DFT results

Calculations on MgCdSe2 (P4/mmm) with HSE06 (remark: without LO-TO splitting) yield a highest phonon wavenumber at q = 0 (without LO–TO splitting) of 172 cm^-1.
Calculations on PbRh4Y4Si3 (I4mm) with HSE06 (remark: without LO-TO splitting) yield a highest phonon wavenumber at q = 0 (without LO–TO splitting) of 328 cm^-1.
Calculations on molybdenum dinitride (Fd-3m) with PET-OMAD-S (machine-learned potential) (remark: without LO-TO splitting) yield a highest phonon wavenumber at q = 0 (without LO–TO splitting) of 1142 cm^-1.
Calculations on TlKGeCl5Br (Imm2) (using the RbTlGeCl5Br cell parameters) with r2SCAN (remark: without LO-TO splitting) yield a highest phonon wavenumber at q = 0 (without LO–TO splitting) of 304 cm^-1.
Calculations on HfSe (I41md) with LDA (remark: without LO-TO splitting) yield a highest phonon wavenumber at q = 0 (without LO–TO splitting) of 234 cm^-1.
With MACE-MPA-0 (machine-learned potential), we obtain for AlIn3P3As (Amm2) (remark: without LO-TO splitting) a highest phonon wavenumber at q = 0 (without LO–TO splitting) of 386 cm^-1.
Calculations on Ag2CdVTe4 (I-42m) with PBEsol (remark: without LO-TO splitting) yield a highest phonon wavenumber at q = 0 (without LO–TO splitting) of 275 cm^-1.
With r2SCAN, we obtain for TaY3O7 (Cmcm) (remark: without LO-TO splitting) a highest phonon wavenumber at q = 0 (without LO–TO splitting) of 886 cm^-1.
With PBEsol, we obtain for GaAlBaSe4 (Ama2) (+1.5% axial strain in the [001] direction) (remark: without LO-TO splitting) a highest phonon wavenumber at q = 0 (without LO–TO splitting) of 379 cm^-1.
Calculations on NbKSe2 (P63/mmc) with PBEsol (remark: without LO-TO splitting) yield a highest phonon wavenumber at q = 0 (without LO–TO splitting) of 311 cm^-1.
Calculations on Mg2BN2Br (C2/c) with r2SCAN (remark: without LO-TO splitting) yield a highest phonon wavenumber at q = 0 (without LO–TO splitting) of 1759 cm^-1.
With HSE06, we obtain for stannite InZn2CuS4 (I-42m) (+1.6% axial strain in the [110] direction) (remark: without LO-TO splitting) a highest phonon wavenumber at q = 0 (without LO–TO splitting) of 333 cm^-1.
Calculations on alpha-PbO2 (Pbcn) with PET-OMAD-S+D3(BJ) (machine-learned potential) (remark: without LO-TO splitting) yield a highest phonon wavenumber at q = 0 (without LO–TO splitting) of 601 cm^-1. When PbO2 (P42/mnm) is measured, the highest zone-centre phonon is 653 cm⁻¹ (Raman).
Calculations on AgIrCa (Imma) with PET-OMAD-S (machine-learned potential) (remark: without LO-TO splitting) yield a highest phonon wavenumber at q = 0 (without LO–TO splitting) of 244 cm^-1.
Calculations on Al4CaAs4Se (R3m) with r2SCAN (remark: without LO-TO splitting) yield a highest phonon wavenumber at q = 0 (without LO–TO splitting) of 382 cm^-1.
With SevenNet-l3i5 (machine-learned potential), we obtain for Li4LuLa3O4 (I4mm) (remark: doubtful: it relaxed to a cell whose proportions differ from the given one's by over 8%; without LO-TO splitting) a highest phonon wavenumber at q = 0 (without LO–TO splitting) of 576 cm^-1.